Calculations on C₁₈H₁₆N₂O₄ (space group #2) (at 4.5 GPa) with r2SCAN+D3(BJ) (remark: doubtful) yield a harmonic mean of the directional hole effective masses of 3.180 mₑ.
With r2SCAN meta-GGA, we obtain for chalcopyrite CuGaTe₂ a harmonic mean of the directional hole effective masses of 0.171 mₑ. As measured, CuGaTe2 (I-42d) has a hole mass of 0.65 m_e (powder, doped, 300 K, density-of-states mass from measured Seebeck and Hall data).
With r2SCAN meta-GGA, we obtain for BaSrLuFeO₆ (space group #216) (remark: doubtful) a harmonic mean of the directional hole effective masses of 1.584 mₑ.
With r2SCAN meta-GGA, we obtain for Ag₃LaGa₂O₆ (space group #12) (+2% uniaxial strain along [100], other dimensions held) (remark: doubtful) a harmonic mean of the directional hole effective masses of 1.402 mₑ.
Calculations on Na₂SnS₂Te (space group #44) with MGGAC (remark: doubtful) yield a harmonic mean of the directional hole effective masses of 1.012 mₑ.
Calculations on chrysene (C₁₈H₁₂) (at 0.5 GPa) with rVV10 yield a harmonic mean of the directional hole effective masses of 1.741 mₑ.
With AK13, we obtain for YIn₂AlN₄ (space group #123) a harmonic mean of the directional hole effective masses of 0.527 mₑ.
Calculations on Ba3HfTi2O9 (space group Amm2) (-0.75% biaxial strain in the (010) plane) with r2SCAN meta-GGA (remark: doubtful) yield a harmonic mean of the directional hole effective masses of 1.338 mₑ.
With BEEF-vdW, we obtain for Cs₂VF₂I₄ (space group #139) a harmonic mean of the directional hole effective masses of 1.089 mₑ and a largest atomic spin magnetic moment of 0.996 μB.
With DFT-LDA, we obtain for Sb₂OS₂ (space group #12) a harmonic mean of the directional hole effective masses of 1.579 mₑ.
With r2SCAN+D3(BJ), we obtain for C₄H₄O₂ (space group #4) (remark: doubtful) a harmonic mean of the directional hole effective masses of 2.990 mₑ.
Calculations on Ga₂CS (space group #115) (on the lattice of Al2CS) with AM05 (remark: doubtful: the gap is so narrow that the bands may be inverted) yield a harmonic mean of the directional hole effective masses of 0.338 mₑ.